Simulation summary

crystal  space group  case  method  remark  result  experimental value
ordered Rb2S0.5Se0.5  P4/mmm, No. 123  +1% biaxial strain in the (001) plane  vdW-DF-cx  -  strain energy 0.852 meV per atom; direction-averaged in-plane stress σ_ip (positive for tension) 0.329 GPa  -
ordered BeTe0.75Se0.25  Amm2, No. 38  -  PET-MAD-S 1.6+D3(BJ) (machine-learned potential)  without LO-TO splitting  maximum zone-center phonon frequency (no LO-TO splitting) 525 cm⁻¹  -
ZrO2  P42/nmc  -  r2SCAN  without LO-TO splitting  maximum zone-center phonon frequency (no LO-TO splitting) 647 cm⁻¹  highest zone-centre phonon 648 cm⁻¹ (tetragonal, powder, Raman spectroscopy)
LiGaSe2  P-4m2  -  PET-MAD-S 1.6+D3(BJ) (machine-learned potential)  -  formation energy per atom -1.05 eV/atom  -
Cu3PSe4 (copper selenophosphate)  P-43m, No. 215  -1% biaxial strain in the (001) plane  SevenNet-l3i5 (machine-learned potential)  -  strain energy 0.690 meV per atom; direction-averaged in-plane stress σ_ip (positive for tension) -0.530 GPa  -
intermetallic Pt2CuIn  Fm-3m, No. 225  -  SCAN+rVV10  -  formation energy per atom -0.34 eV/atom  -
C2GeNb4Si  P-6m2, No. 187  -  r2SCAN  -  formation energy per atom -0.63 eV/atom  -
YP5 (yttrium pentaphosphide)  P2_1/m, No. 11  +0.8% uniaxial strain along [010]  HSE06  -  lattice constant a 4.938 angstrom; lattice parameter b 9.460 angstrom; unit-cell edge length c 5.337 angstrom; density ρ 3.321 g/cc; average nearest-neighbor distance 2.295 angstrom; d_min(Y–first shell) 2.935 angstrom  -
CsHS (cesium hydrosulfide)  P2_1/m, No. 11  on the lattice of CsHSe  PBEsol  without LO-TO splitting  maximum zone-center phonon frequency (no LO-TO splitting) 2575 cm⁻¹  -
ZrSnPt6  Fm-3m  -  TPSS  doubtful: it includes the strain energy of another functional's geometry  ΔH_mix relative to ZrPt3 (Pm-3m) and SnPt3 (Pm-3m) 30.40 meV per atom  -
intermetallic W2NbRu2Cu  P4mm, No. 99  -  WC  -  DOS near E_F (about ±0.2 eV) 0.972 states/eV per atom  -
BCl3  P63/m  at 1 GPa  HSE06+D3  without LO-TO splitting  maximum zone-center phonon frequency (no LO-TO splitting) 954 cm⁻¹  -